| formula | symmetry | theory | result | observed |
|---|---|---|---|---|
| SrCuZn2In | Imm2 | DFT (r2SCAN) | mass per unit volume 6.248 g cm⁻³; nearest-neighbor distance averaged over all atoms 2.695 Å; cell parameter a 4.354 Å; cell parameter along the b axis 4.363 Å; cell length c 11.10 Å; avg. NN distance at the Cu site (5 neighbors) 2.583 Å | - |
| Ga4SiGeSe2 | I-4 | DFT (r2SCAN) | mass per unit volume 4.760 g cm⁻³; nearest-neighbor distance averaged over all atoms 2.434 Å; cell parameter a 5.703 Å; cell length c 11.53 Å; mean separation ⟨d⟩ between silicon and its 4 closest neighbors 2.387 Å; mean separation ⟨d⟩ between germanium and its 4 closest neighbors 2.416 Å | - |
| ordered Hg₀.₅Cd₀.₅Se | #26 | DFT (r2SCAN) | mass per unit volume 6.691 g cm⁻³; nearest-neighbor distance averaged over all atoms 2.660 Å; cell parameter a 4.359 Å; cell parameter along the b axis 7.533 Å; cell length c 7.119 Å; avg. NN distance at the Hg site (4 neighbors) 2.678 Å | - |
| lutetium oxyselenide | #164 | DFT (r2SCAN) | mass per unit volume 9.448 g cm⁻³; nearest-neighbor distance averaged over all atoms 2.366 Å; cell parameter a 3.742 Å; cell length c 6.680 Å; avg. NN distance at the Lu site (4 neighbors) 2.231 Å | a = 3.741 Å (single crystal, 100 K, single-crystal X-ray diffraction) |